Within BLYP, monoclinic dibarium titanate is found to have a calculated E_gap of 4.23 eV.
Within DFT (PBEsol), rock-salt lithium chloride in Fm-3m, #225 is found to have a shear modulus of a randomly oriented polycrystal of 23.7 GPa, an orientation-averaged Young's modulus of 58.1 GPa, a Poisson's ratio of a randomly oriented polycrystal of 0.225, a C11 of 63.6 GPa, a C12 of 21.1 GPa and a C13 of 21.1 GPa. As measured, LiCl (Fm-3m) has a shear modulus of 19.23 GPa (NaCl structure, polycrystal, 298 K, Voigt-Reuss-Hill average of single-crystal constants, from single-crystal elastic constants), a Young's modulus of 47.97 GPa (NaCl structure, polycrystal, 298 K, Voigt-Reuss-Hill average of single-crystal constants, from single-crystal elastic constants), a Poisson's ratio of 0.245 (298 K), a C11 of 49.27 GPa (B1, single crystal, 298 K, adiabatic) and a C12 of 22.23 GPa (NaCl type, single crystal, 299 K, adiabatic).
Within LAK, L12 Pd3Pb is found to have an E_form of -0.25 eV per atom. Measurements on it find a formation enthalpy of -118 kJ/mol (give or take 0.032, by direct synthesis calorimetry).
pyrite-type manganese ditelluride in Pa-3, #205 was studied in optB88-vdW, where its E_form equals -0.12 eV per atom. Experimentally, it has a formation enthalpy of -125.6 kJ/mol.
Within optB88-vdW, orthorhombic lanthanum indium oxide is found to have a calculated smallest direct gap of 2.81 eV.
Within B3LYP, RbAg2SbS4 in P3_221, #154 (geometry from r2SCAN plus rVV10 nonlocal correlation) is found to have a calculated smallest direct gap of 2.11 eV.
Ba2CuTeO6 in C2/m was studied in LAK (remark: without LO-TO splitting), where its highest optical phonon frequency at Γ equals 712 1/cm.
Within revPBE, dolomite (calcium magnesium dicarbonate) is found to have a static dielectric constant κ of 8.5. When it is measured, the static permittivity is 6.8 (dolomite, at GHz frequency).
KCl (muriate of potash) was studied in HSEsol, where its TO phonon frequency at Γ equals 141 1/cm. In experiments on it, the zone-centre TO phonon is 142 cm⁻¹ (infrared reflectivity oscillator fit).
fcc calcium metal in Fm-3m, #225 was studied in r2SCAN, at 300 K with vibrations, where its volume per atom equals 43.9 Å³/atom. As measured, it has a volume of 43.93 Å³/atom (298 K, diffraction).
SrCu2O2 in I41/amd was studied in r2SCAN meta-GGA, where its E_form equals -1.53 eV per atom.
spinel manganous ferrite (at the r2SCAN+U geometry) was studied in HSE06 hybrid DFT (remark: on the structure from r²SCAN+U, of the electrons alone, at long wavelengths), where its refractive index equals 2.31 and its n_max − n_min equals 0.000. As measured, it has a refractive index of 2.3 (jacobsite, at 589 nm).
Within r2SCANh, ZnTe in F-43m is found to have a lattice parameter along the a axis of 6.116 Å. As measured, it has a = 6.1 Å (bulk).
C54 titanium disilicide in Fddd, #70 was studied in vdW-DF-cx, where its bulk modulus B0 equals 148 GPa. Experimentally, it has a bulk modulus of 148.9 GPa (single crystal, Hill average of Nakamura's measured elastic constants).
alpha-manganese monosulfide was studied in OFR2, where its E_form equals -0.71 eV per atom. In experiments on it, the formation enthalpy is -213.38 kJ/mol (298 K).
Within DFT-LDA, Li2B4O7 (dilithium tetraborate) in I4_1cd, #110 is found to have a calculated smallest direct gap of 6.10 eV. In the lab, Li2B4O7 (I41cd) shows an optical gap of 7.3 eV (absorption edge).
YAG (yttrium aluminium garnet) was studied in r2SCAN meta-GGA, where its E_form equals -3.58 eV per atom. Measurements on it find a formation enthalpy of -7177 kJ/mol (298 K, calorimetry).
Within r2SCANh, inyoite (CaB3O3(OH)5·4H2O) is found to have a shear modulus of a randomly oriented polycrystal of 13.5 GPa, an orientation-averaged Young's modulus of 35.1 GPa, a Poisson's ratio of a randomly oriented polycrystal of 0.302, a C11 of 56.0 GPa, a C12 of 15.1 GPa and a C13 of 20.5 GPa.
CoS2 (cobalt disulphide) in Pa-3, #205 was studied in HSEsol (remark: in the listed cell's axes, as a mean over any domains of the calculated Pbca structure), where its C11 equals 251 GPa, its C12 equals 45.6 GPa, its C13 equals 45.6 GPa, its C33 equals 251 GPa, its C44 equals 83.0 GPa and its C66 equals 83.0 GPa.
Within r2SCAN meta-GGA, Ta4AlC3 in P63/mmc is found to have an E_form of -0.59 eV per atom.
BaPd(IO3)4 in P1, #1 was studied in r2SCANh, where its lattice parameter along the a axis equals 5.826 Å, its cell parameter along the b axis equals 7.358 Å, its c lattice constant equals 8.100 Å, its unit-cell parameter α equals 105.32 degrees, its crystallographic angle β equals 94.38 degrees and its γ equals 112.62 degrees.
Within RPBE, NaB15 in Imma is found to have a lattice parameter along the a axis of 5.884 Å, a cell parameter along the b axis of 10.363 Å and a c lattice constant of 8.474 Å. Experiment gives it a = 5.847, b = 10.298, c = 8.415 Å (diffraction, on the paper's own axes).
Within CAM-B3LYP, strontiofluorite (strontium difluoride) (single point on the r2SCAN geometry) is found to have a calculated E_gap of 12.14 eV.
Within r2SCAN+D3, perovskite gadolinium manganite is found to have a volume per atom of 11.5 Å³/atom. As measured, it has a volume of 11.59 Å³/atom (diffraction).
B2 ScCu was studied in MACE-MPA-0 (a learned potential that was trained on PBE), at its own relaxed structure and not DFT's, where its volume per atom equals 17.3 Å³/atom. Experiment gives it a volume of 17.26 Å³/atom (diffraction).
Within HSE06+D3, orthoferrosilite (iron(II) metasilicate) (remark: D3 may have made this false) is found to have a calculated E_gap of 3.27 eV.
EuMnO3 in Pnma was studied in r2SCAN meta-GGA, where its crystal cohesive energy equals 5.54 eV per atom.
CoTiO3 (cobalt metatitanate) in R-3, #148 was studied in vdW-DF2, where its spin magnetic moment μS on the cobalt atom equals 2.44 μ_B. Experiment gives it an ordered moment of 3.08 μB (ilmenite, for Co, 1.5 K, neutron powder diffraction).
Within r2SCAN meta-GGA, α-Ti in P63/mmc is found to have a shear modulus of a randomly oriented polycrystal of 53.6 GPa, an orientation-averaged Young's modulus of 139 GPa, a Poisson's ratio of a randomly oriented polycrystal of 0.302, a C11 of 190 GPa, a C12 of 87.2 GPa and a C13 of 76.4 GPa. When it is measured, the shear modulus is 45 GPa (polycrystal, 298 K, commercial purity, grade 1, typical, torsion), the Young's modulus is 106 GPa (99.8-99.9% pure), the Poisson's ratio is 0.34 (>99% pure), the C11 is 162.4 GPa (single crystal), the C12 is 92 GPa (hcp alpha, single crystal, ultrasonic) and the C13 is 69 GPa (hcp).
Within r2SCAN0, TmPt3 in Pm-3m, #221 (remark: 4f moments left out) is found to have a net spin moment of 0.00 Bohr magnetons per atom.
zinc-blende ZnS in F-43m was studied in vdW-DF3-opt2, where its E_form equals -0.86 eV per atom. Experiment gives ZnS (F-43m) a formation enthalpy of -205.2 kJ/mol (cubic, 298 K).
CsCdAuS2 in Cmme, #67 was studied in r2SCAN+D4, where its lattice parameter along the a axis equals 6.595 Å, its cell parameter along the b axis equals 14.033 Å and its c lattice constant equals 6.080 Å. Experiment gives it a = 6.583, b = 14.055, c = 6.037 Å (diffraction, on the paper's own axes).